DFT results

Calculations on TaNbSe8 [P422] with GGA-PBE yield a ΔH_f of -0.52 eV/atom.

Calculations on InGaS2 [R3m] with PBE+D3(BJ) yield a volume per atom of 23.6 A^3/atom.

Calculations on Si3C2Ge [P63mc] with LDA yield a volume per atom of 12.6 A^3/atom.

With HSE, we obtain for a sheet of Hf2Zr2Se4Te3S (+2% uniaxial strain along a shortest lattice vector, other dimensions held) (remark: doubtful: the step to a band edge, which was taken from another method's bands, may not hold here) a calculated lowest direct band-gap energy E_dir of 0.291 eV.

Calculations on CaMg2Bi2 [P-3m1] (uniaxial [1-100] strain of -0.5%) with GGA-PBEsol yield a volume per atom of 29.4 A^3/atom. Measurements on unstrained CaMg2Bi2 (P-3m1) find a volume of 29.57 Å³/atom (173 K, diffraction).

With PBE0@PBE, we obtain for δ-GaSe [P63mc] (+3% (0001) biaxial strain) a calculated lowest direct band-gap energy E_dir of 1.347 eV. Experiment gives GaSe (P63mc) a band gap of 2.3 eV (film, 3 layers, 77 K, scanning tunnelling spectroscopy).

Calculations on chalcopyrite ZnGeP2 [I-42d] with GLLB-SC yield a hole effective mass m_h* harmonically averaged over directions of 0.217 m_e. In experiments on it, the hole mass is 0.5 m_e (chalcopyrite).

With GGA-PBEsol, we obtain for AlB2-type NbB2 (uniaxial [1-100] strain of +0.5%) a density of electronic states g(E) within roughly 0.2 eV on either side of the Fermi level of 0.331 states/eV per atom, an average electron speed at the Fermi level of 8.280 10⁵ m/s, a strain energy of 0.420 meV/atom and a longitudinal stress in uniaxial tension (+) or compression (−) of 2.700 GPa.

Calculations on ZnSn3O4 [P4mm] with SevenNet-l3i5 (machine-learned potential) (remark: doubtful: it includes the strain energy of another functional's geometry) yield a ΔH_f of -1.19 eV/atom.

Calculations on PbGe [P63mc] (+0.75% (11-20) biaxial strain) with LAK yield a volume per atom of 35.0 A^3/atom.

Calculations on a 2D sheet of PdTa2S5 with r²SCAN yield a conduction band minimum below the vacuum level of 5.46 eV.

Calculations on LuS [F-43m] with revPBE (remark: doubtful: it includes the strain energy of another functional's geometry) yield an energy relative to the rock-salt phase of 304.3 meV/atom.

With PBEsol+D3(BJ), we obtain for Zn2Al2O5 [P63/mmc] (at 4 GPa) an average electron effective mass of 0.32 m_e.

With PET-OMat-S (machine-learned potential), we obtain for t-ZrO2 (uniaxial [110] strain of -0.5%) a strain energy of 0.365 meV/atom and a longitudinal stress in uniaxial tension (+) or compression (−) of -1.983 GPa.

With GGA-PBEsol, we obtain for CrZrO3 [Pnma] (remark: not the ground state) a volume per atom of 11.6 A^3/atom.

With GGA-PBEsol, we obtain for NbReB [Fmmm] a density of electronic states g(E) within roughly 0.2 eV on either side of the Fermi level of 0.660 states/eV per atom.

With PBE+D2, we obtain for GaAs (-2.4% (001) biaxial strain) (remark: without LO-TO splitting) a highest Γ-point phonon frequency of 282 cm-1. Experiment gives unstrained GaAs (F-43m) a highest zone-centre phonon of 269.1 cm⁻¹ (polycrystal, 295 K, micro-Raman).

With PBE+D3(BJ), we obtain for SbGaSe2Te [Cm] (+1% (100) biaxial strain) (remark: doubtful) a density of electronic states g(E) within roughly 0.2 eV on either side of the Fermi level of 0.167 states/eV per atom.

With GGA-PBE, we obtain for Cu2FeSn [Amm2] a unit cell dimension a of 4.399 Å, a length of lattice vector b of 5.417 Å, a unit cell dimension c of 9.655 Å, a ρ_calc of 8.710 g/cm^3, a mean distance to the closest neighbouring atom of 2.612 Å and a shortest Cu nearest-neighbour distance of 2.525 Å.

Calculations on Rb4Br3Cl [Im-3m] with MACE-MPA-0 (machine-learned potential) (remark: without LO-TO splitting) yield a highest Γ-point phonon frequency of 91 cm-1.

Calculations on a 2D sheet of VO2 with LDA (VWN) yield a magnetic moment per atom of 0.17 Bohr magnetons per atom.

With WC, we obtain for YNbCoAu [Amm2] a density of electronic states g(E) within roughly 0.2 eV on either side of the Fermi level of 0.530 states/eV per atom and an average electron speed at the Fermi level of 3.446 10⁵ m/s.

Calculations on RbZnCrF6 [Imma] with PBE+U yield a volume per atom of 16.0 A^3/atom.

With PET-MAD-S 1.6 (machine-learned potential), we obtain for CoNiSi2 [Pmn21] a volume per atom of 11.7 A^3/atom.

With GW (G0W0 from LDA), we obtain for cubic perovskite NaMgF3 a calculated lowest direct band-gap energy E_dir of 10.99 eV.

Calculations on HfCoGa5 [P4/mmm] (+1% (001) biaxial strain) with GGA-PBE yield a volume per atom of 16.6 A^3/atom.

With rev-vdW-DF2, we obtain for NiHg [Pm-3m] (remark: without LO-TO splitting) a highest Γ-point phonon frequency of 176 cm-1.

With optB86b-vdW, we obtain for Ir2PtPdSi4 [Pm] (-1.6% (001) biaxial strain) a density of electronic states g(E) within roughly 0.2 eV on either side of the Fermi level of 0.177 states/eV per atom.

With LDA, we obtain for TaTiN2 [P4/mmm] (+2.4% biaxial strain in the (001) plane) a unit cell dimension a of 3.101 Å, a unit cell dimension c of 4.237 Å, a ρ_calc of 10.47 g/cm^3, a mean distance to the closest neighbouring atom of 2.118 Å, a shortest N nearest-neighbour distance of 2.118 Å and a longest N bond length in the first coordination shell of 2.193 Å.

Calculations on marcasite-type OsP2 (uniaxial [010] strain of +1.6%) with r²SCAN yield a strain energy of 6.236 meV/atom and a longitudinal stress in uniaxial tension (+) or compression (−) of 8.267 GPa.

Calculations on MoSTe [Cm] (+4.5% strain along [001], no Poisson relaxation) with LDA yield a calculated lowest direct band-gap energy E_dir of 0.843 eV.

Calculations on CaAl2ZrO6 [P4/mmm] with PBE0@PBE yield a calculated lowest direct band-gap energy E_dir of 5.156 eV.